PBEsol predicts that YScAl2O6 (space group R-3) has an average volume per atom of 12 A^3/atom. rev-vdW-DF2 gives Cu₃GeS₄ (space group I-42m) an average volume per atom of 19 A^3/atom. Experiment gives Cu3GeS4 (C2/c) a volume of 28.57 Å³/atom (296 K, diffraction).